Calculated properties

- ZrW2O8 (zirconium tungstate) in P-3m1, No. 164: PET-OMat-S+D3(BJ) (machine-learned potential) (remark: doubtful: the cell is unstable against strain in DFT) elastic constant C44 7.94 GPa, Poisson's ratio (Hill average) 0.408, longitudinal speed of sound in a polycrystal 3.041 km/s, transverse speed of sound in a polycrystal 1.200 km/s, elastic Debye temperature 156.8 K [expt.: ZrW2O8 (phase not stated): Debye temperature 311 K (calorimetric, from Debye T^3 law, 1.8-2.6 K, low-temperature heat capacity)]
- Ti6AuTe2 in P-62m, No. 189: PET-OMAD-S (machine-learned potential) elastic constant C44 51.14 GPa, Poisson's ratio (Hill average) 0.333, longitudinal speed of sound in a polycrystal 4.983 km/s, transverse speed of sound in a polycrystal 2.492 km/s, elastic Debye temperature 318.2 K
- Ti5NbAl2C4 in P3m1: SevenNet-l3i5 (machine-learned potential) elastic constant C44 73.63 GPa, Poisson's ratio (Hill average) 0.278, longitudinal speed of sound in a polycrystal 7.818 km/s, transverse speed of sound in a polycrystal 4.336 km/s, elastic Debye temperature 612.7 K
- BaLa2Cu in P4mm: PET-MAD-S 1.6 (machine-learned potential) elastic constant C44 11.75 GPa, Poisson's ratio (Hill average) 0.305, longitudinal speed of sound in a polycrystal 2.588 km/s, transverse speed of sound in a polycrystal 1.371 km/s, elastic Debye temperature 141.1 K
- V2Pd in P4/nmm: PET-OMAD-S (machine-learned potential) elastic constant C44 56.25 GPa, Poisson's ratio (Hill average) 0.376, longitudinal speed of sound in a polycrystal 5.476 km/s, transverse speed of sound in a polycrystal 2.441 km/s, elastic Debye temperature 344.2 K
- PbMoSe4 in I41/a, No. 88: PBEsol elastic constant C44 5.74 GPa, Poisson's ratio (Hill average) 0.398, longitudinal speed of sound in a polycrystal 2.791 km/s, transverse speed of sound in a polycrystal 1.151 km/s, elastic Debye temperature 128.4 K
- SnGeS4 in P-42c, No. 112: PET-OMat-S (machine-learned potential) elastic constant C44 17.30 GPa, Poisson's ratio (Hill average) 0.292, longitudinal speed of sound in a polycrystal 3.321 km/s, transverse speed of sound in a polycrystal 1.799 km/s, elastic Debye temperature 200.2 K
- Ba2Nb2Se2OF2 in I4/mmm, No. 139: MACE-MPA-0 (machine-learned potential) elastic constant C44 36.09 GPa, Poisson's ratio (Hill average) 0.337, longitudinal speed of sound in a polycrystal 4.381 km/s, transverse speed of sound in a polycrystal 2.173 km/s, elastic Debye temperature 267.0 K
- TaRhRuCu in F-43m: PBEsol elastic constant C44 125.0 GPa, Poisson's ratio (Hill average) 0.378
- BeAg2SnTe4 in I-42m, No. 121: HSE06 elastic constant C44 23.30 GPa, Poisson's ratio (Hill average) 0.321, longitudinal speed of sound in a polycrystal 3.423 km/s, transverse speed of sound in a polycrystal 1.758 km/s, elastic Debye temperature 188.1 K
- Ni6Ge2Si in P-6, No. 174: MACE-MPA-0 (machine-learned potential) elastic constant C44 91.56 GPa, Poisson's ratio (Hill average) 0.332, longitudinal speed of sound in a polycrystal 5.733 km/s, transverse speed of sound in a polycrystal 2.873 km/s, elastic Debye temperature 423.4 K
- MgCu2GeTe4 in I-42m: PET-OMat-S (machine-learned potential) elastic constant C44 25.32 GPa, Poisson's ratio (Hill average) 0.322, longitudinal speed of sound in a polycrystal 3.668 km/s, transverse speed of sound in a polycrystal 1.880 km/s, elastic Debye temperature 203.7 K
- TiIrCoGe in I-4m2, No. 119: PBEsol elastic constant C44 73.03 GPa, Poisson's ratio (Hill average) 0.360
- CaTa2O6 (calcium metatantalate) in P4/mmm, No. 123: SevenNet-l3i5 (machine-learned potential) elastic constant C44 50.30 GPa, Poisson's ratio (Hill average) 0.306, longitudinal speed of sound in a polycrystal 6.843 km/s, transverse speed of sound in a polycrystal 3.616 km/s, elastic Debye temperature 502.0 K
- scheelite-type strontium molybdate in I41/a, No. 88: PBEsol elastic constant C44 34.28 GPa, highest zone-centre vibration of the computed cell 880.8 cm⁻¹, Poisson's ratio (Hill average) 0.297, longitudinal speed of sound in a polycrystal 4.966 km/s, transverse speed of sound in a polycrystal 2.670 km/s, elastic Debye temperature 364.7 K [expt.: C44 34.9 GPa (ultrasound velocities), Poisson's ratio 0.278 (298 K, Hill average from single-crystal elastic constants, ultrasonic pulse), longitudinal speed of sound 5.106 km/s (298 K, Hill average from single-crystal elastic constants, ultrasonic pulse), transverse speed of sound 2.712 km/s (Hill average from single-crystal elastic constants, ultrasonic pulse), Debye temperature 373 K (calorimetric, relaxation calorimetry)]
- NiSiGe in F-43m, No. 216: PBEsol elastic constant C44 50.76 GPa, Drude plasma energy (mean over directions) 6.200 eV, resistivity times mean free path, ρλ (mean over directions) 11.02 10⁻¹⁶ Ω m², Poisson's ratio (Hill average) 0.363, longitudinal speed of sound in a polycrystal 5.584 km/s, transverse speed of sound in a polycrystal 2.592 km/s
- CdY2PbO6 in R3: SevenNet-l3i5 (machine-learned potential) elastic constant C44 43.47 GPa, Poisson's ratio (Hill average) 0.338, longitudinal speed of sound in a polycrystal 5.199 km/s, transverse speed of sound in a polycrystal 2.574 km/s, elastic Debye temperature 349.6 K
- GaAsSe4 in P-42c: PET-OMat-S+D3(BJ) (machine-learned potential) elastic constant C44 7.87 GPa, Poisson's ratio (Hill average) 0.342
- CdZn3Se2Te2 in R3m, No. 160: PET-OMat-S (machine-learned potential) elastic constant C44 16.72 GPa, Poisson's ratio (Hill average) 0.307, longitudinal speed of sound in a polycrystal 3.607 km/s, transverse speed of sound in a polycrystal 1.903 km/s, elastic Debye temperature 208.2 K
- Ta2CrIr in P4/mmm, No. 123: SevenNet-0 (machine-learned potential) elastic constant C44 47.44 GPa, Poisson's ratio (Hill average) 0.419, longitudinal speed of sound in a polycrystal 4.259 km/s, transverse speed of sound in a polycrystal 1.586 km/s, elastic Debye temperature 214.7 K
- ScIr2NiB in P4/mmm, No. 123: SevenNet-0 (machine-learned potential) elastic constant C44 10.91 GPa, Poisson's ratio (Hill average) 0.403, longitudinal speed of sound in a polycrystal 4.443 km/s, transverse speed of sound in a polycrystal 1.788 km/s, elastic Debye temperature 250.4 K
- Ta8Ag in I4/mmm, No. 139: EAM (force field) elastic constant C44 81.45 GPa, Poisson's ratio (Hill average) 0.335, longitudinal speed of sound in a polycrystal 4.019 km/s, transverse speed of sound in a polycrystal 2.000 km/s, elastic Debye temperature 254.4 K
- Cd5S4Se in I-4, No. 82: Stillinger-Weber (force field) elastic constant C44 44.16 GPa, Poisson's ratio (Hill average) 0.229, longitudinal speed of sound in a polycrystal 4.714 km/s, transverse speed of sound in a polycrystal 2.793 km/s, elastic Debye temperature 313.4 K
- Mn3Ir in Pm-3n: PBEsol (remark: not the ground state) elastic constant C44 74.36 GPa, largest spin moment on one atom 1.023 μB, Poisson's ratio (Hill average) 0.326, longitudinal speed of sound in a polycrystal 5.717 km/s, transverse speed of sound in a polycrystal 2.906 km/s, elastic Debye temperature 427.2 K [expt.: Mn3Ir (phase not stated): ordered moment 2.6 μB (for Mn)]
- Rb2AuI in Fm-3m: PBEsol elastic constant C44 7.14 GPa, Poisson's ratio (Hill average) 0.266, longitudinal speed of sound in a polycrystal 2.142 km/s, transverse speed of sound in a polycrystal 1.210 km/s, elastic Debye temperature 119.8 K
- GaAlSb2 in R3m, No. 160: PBEsol elastic constant C44 25.06 GPa, Poisson's ratio (Hill average) 0.268, Vickers hardness (empirical estimate) 4.186 GPa, longitudinal speed of sound in a polycrystal 4.259 km/s, transverse speed of sound in a polycrystal 2.398 km/s, elastic Debye temperature 257.7 K [expt.: Al0.5Ga0.5Sb (alloy, F-43m): Knoop hardness 335 kgf/mm² (polycrystal)]
- NbPd3Zn2 in P4/mmm, No. 123: MACE-MPA-0 (machine-learned potential) elastic constant C44 87.66 GPa, Poisson's ratio (Hill average) 0.321, longitudinal speed of sound in a polycrystal 4.852 km/s, transverse speed of sound in a polycrystal 2.493 km/s, elastic Debye temperature 336.3 K
- PbSnSeTe in R3m, No. 160: PET-OMAD-S (machine-learned potential) elastic constant C44 37.50 GPa, Poisson's ratio (Hill average) 0.334, longitudinal speed of sound in a polycrystal 3.016 km/s, transverse speed of sound in a polycrystal 1.506 km/s, elastic Debye temperature 162.4 K [expt.: PbSnSeTe (alloy, Fm-3m): Debye temperature 180 K (from elastic constants, from measured sound speeds)]
- VGeSb in I4mm, No. 107: PET-OMAD-S (machine-learned potential) elastic constant C44 78.51 GPa, Poisson's ratio (Hill average) 0.227, longitudinal speed of sound in a polycrystal 5.166 km/s, transverse speed of sound in a polycrystal 3.069 km/s, elastic Debye temperature 394.9 K
- cubic antiperovskite Li3OI: PBEsol elastic constant C44 45.36 GPa, Poisson's ratio (Hill average) 0.211, longitudinal speed of sound in a polycrystal 4.900 km/s, transverse speed of sound in a polycrystal 2.966 km/s, elastic Debye temperature 406.7 K
- Sr4OSe3 in R-3m: SevenNet-l3i5 (machine-learned potential) elastic constant C44 32.42 GPa, Poisson's ratio (Hill average) 0.314, longitudinal speed of sound in a polycrystal 4.005 km/s, transverse speed of sound in a polycrystal 2.088 km/s, elastic Debye temperature 230.5 K
- In7AsSb6 in R3m, No. 160: PET-MAD-S 1.6 (machine-learned potential) elastic constant C44 18.95 GPa, Poisson's ratio (Hill average) 0.295, Vickers hardness (empirical estimate) 3.239 GPa, longitudinal speed of sound in a polycrystal 3.627 km/s, transverse speed of sound in a polycrystal 1.954 km/s, elastic Debye temperature 200.5 K